First-principles data

O3-NaScO2 (space group R-3m, no. 166), P = 8 GPa
functional: GGA-PBEsol
atomic volume: 10.8 Å^3/atom
measured: NaScO2 (R-3m) at ambient pressure: volume = 11.77 Å³/atom (diffraction)

VMoC (space group I-4m2, no. 119)
functional: GGA-PBEsol
remark: without LO-TO splitting
highest optical phonon frequency at Γ: 800 1/cm

CuLaO2 (space group C2/m, no. 12)
functional: PBE+U
atomic volume: 18.5 Å^3/atom
measured: CuLaO2 (R-3m): volume = 18.10 Å³/atom (diffraction)

alpha-MoB2 (space group P6/mmm, no. 191), P = 10 GPa
functional: DFT-LDA
remark: without LO-TO splitting
highest optical phonon frequency at Γ: 892 1/cm